First-principles data

With DFT (PBEsol), we obtain for V2Pt3 in #63 a density of states within about 0.2 eV of the Fermi energy of 0.986 states/eV per atom, a shear modulus (VRH average) of 115.3 GPa, a Hill-averaged Young's modulus of 302.0 GPa, a polycrystalline Poisson's ratio ν (Hill average) of 0.310, an aggregate compressional wave velocity VP of 5.078 km s⁻¹ and an isotropic aggregate VS of 2.666 km s⁻¹.
With DFT (PBEsol), we obtain for Mn2Al in #139 (-0.5% (110) biaxial strain) a density of states within about 0.2 eV of the Fermi energy of 0.864 states/eV per atom, an average electron speed at the Fermi level of 2.241 10⁵ m/s, an elastic strain energy of 0.801 meV atom⁻¹ and a ⟨σ∥⟩ (tension positive) of -2.316 GPa.
Calculations on Ru2Ir3Co in #38 (uniaxial strain ε = +2% along [100]) with DFT (PBEsol) yield a lattice parameter a of 4.343 Å, a b of 2.682 Å, a unit-cell parameter c of 13.81 Å, a ρ_calc of 17.30 g/cm^3, a mean nearest-neighbour distance of 2.615 Å and a minimum first-shell distance around Ir of 2.579 Å.
Calculations on LiH3NI in P21 with HSE06+BSE yield a n at 589 nm including e–h interaction of 1.915.
Calculations on CoGe in #194 (initialized in the wurtzite phase) with HSE06 hybrid DFT (remark: doubtful: it includes the strain energy of another functional's geometry) yield a ΔE relative to C2/m of 568.8 meV atom⁻¹.
Calculations on CdHgSe2 in #123 (pressurized to 1 GPa) with r2SCAN meta-GGA yield a lattice parameter a of 3.998 Å, a unit-cell parameter c of 17.37 Å, a ρ_calc of 8.448 g/cm^3, a mean nearest-neighbour distance of 2.825 Å, a minimum first-shell distance around Cd of 2.817 Å and a longest Cd–neighbour distance in the first coordination sphere of 2.842 Å.
With DFT (PBEsol), we obtain for half-Heusler ErNiBi an incompressibility of 81 GPa.
Calculations on SrTl2MoWO8 in #160 with mBJ yield a hole conductivity effective mass (directional harmonic mean) of 1.488 m_0.
With DFT (PBEsol), we obtain for KSrSiO3F in #187 a theoretical Eg of 2.9 eV.
With r2SCAN meta-GGA, we obtain for Cu3PTe4 in #215 a volume per atom of 26 A^3/atom.
Calculations on InAlP2 in P-4m2 (+3% uniaxial strain along [001]) with DFT (PBEsol) yield a volume per atom of 23 A^3/atom.
With r2SCAN meta-GGA, we obtain for PbTaNO2 in P4/mmm a C13 of 121.0 GPa, a C33 of 406.1 GPa, a C44 of 106.1 GPa, a polycrystalline Poisson's ratio ν (Hill average) of 0.269, an aggregate compressional wave velocity VP of 5.904 km s⁻¹ and an isotropic aggregate VS of 3.320 km s⁻¹.
In experiments on LaGaO3 (orthorhombic perovskite, Pnma) at ambient pressure, the band gap is 4.4 eV. With SCAN0, we obtain for rhombohedral LaGaO3 (pressurized to 3 GPa) a theoretical lowest direct band-gap energy E_dir of 7.015 eV.
Calculations on KCdCO3H in #187 with r2SCAN meta-GGA yield a ρ_calc of 3.772 g/cm^3, a mean nearest-neighbour distance of 1.661 Å, a lattice parameter a of 5.293 Å, a unit-cell parameter c of 3.857 Å and an average distance from the H site to its 2 nearest neighbors of 1.929 Å.
With MACE-MPA-0 (machine-learned potential), we obtain for La2NiIn4Ge2 in #139 (remark: without LO-TO splitting) a highest optical phonon frequency at Γ of 178 cm⁻¹.
With DFT (PBEsol), we obtain for Ru3Mo4 in #139 (at the lattice parameters of W3Mo4) a C33 of 218.8 GPa, a C44 of 65.49 GPa, a polycrystalline Poisson's ratio ν (Hill average) of 0.397, an aggregate compressional wave velocity VP of 5.043 km s⁻¹, an isotropic aggregate VS of 2.084 km s⁻¹ and a θD from the mean sound velocity of 281.7 K.
Calculations on SnGe in Amm2 (-1.5% uniaxial strain along [100]) with DFT (PBEsol) (remark: doubtful) yield an elastic strain energy of 1.999 meV atom⁻¹.
Calculations on TaWMo4CuIr in Pmm2 with MACE-MPA-0 (machine-learned potential) yield a volume per atom of 15 A^3/atom.
With r2SCAN meta-GGA, we obtain for MnGe3S2Te2 in #166 a volume per atom of 22 A^3/atom.
Calculations on Cu2TiSe2Te in #44 with DFT-LDA yield an electron effective mass of 1.07 m_0.
Calculations on Ti3Ni3Si2Ge in #174 with MACE-MPA-0 (machine-learned potential) yield an incompressibility of 167 GPa.
In experiments on unstrained ZnGeN2 (Pna21), the band gap is 3.2 eV (powder, diffuse reflectance at room temperature). With HSE06 hybrid DFT, we obtain for orthorhombic ZnGeN2 in #33 (uniaxial strain ε = +1.5% along [100]) a theoretical lowest direct band-gap energy E_dir of 3.225 eV.
Calculations on LiNbIrAl in #216 with DFT (PBEsol) yield a volume per atom of 14 A^3/atom.
Calculations on LiO8 in Cm with r2SCAN meta-GGA yield a formation enthalpy of -0.2 eV atom⁻¹.
Calculations on Ta5C3Sb2 in R-3m with PET-OMat-S (machine-learned potential) yield a C44 of 84.97 GPa, a polycrystalline Poisson's ratio ν (Hill average) of 0.322, an aggregate compressional wave velocity VP of 4.766 km s⁻¹, an isotropic aggregate VS of 2.440 km s⁻¹ and a θD from the mean sound velocity of 330.7 K.
With vdW-DF-cx, we obtain for CN in #187 a density of states within about 0.2 eV of the Fermi energy of 0.170 states/eV per atom and an average electron speed at the Fermi level of 12.15 10⁵ m/s.
Calculations on Sc3Al2Ga2N7 in #160 with GW (G0W0@r2SCAN) yield a theoretical lowest direct band-gap energy E_dir of 3.178 eV.
With DFT (PBEsol), we obtain for Sn2Zn3Te2O3 in #1 an incompressibility of 48 GPa.
With r2SCAN meta-GGA, we obtain for GaAl4N2As3 in #160 a lattice parameter a of 3.672 Å, a unit-cell parameter c of 45.35 Å, a ρ_calc of 4.049 g/cm^3 and a mean nearest-neighbour distance of 2.140 Å.
Calculations on NiPd3InSn in P3m1 with MACE-MPA-0 (machine-learned potential) yield a lowest zone-centre optic mode frequency (negative when imaginary) of 50.85 cm⁻¹.
With rev-vdW-DF2, we obtain for Pb3Si5C6Ge2 in #156 a density of states within about 0.4 eV of the Fermi energy of 0.235 states/eV per atom.
Calculations on C4H10N2O4 in #56 (-1% (010) biaxial strain) with rVV10 yield an elastic strain energy of 0.173 meV atom⁻¹ and a ⟨σ∥⟩ (tension positive) of -0.322 GPa.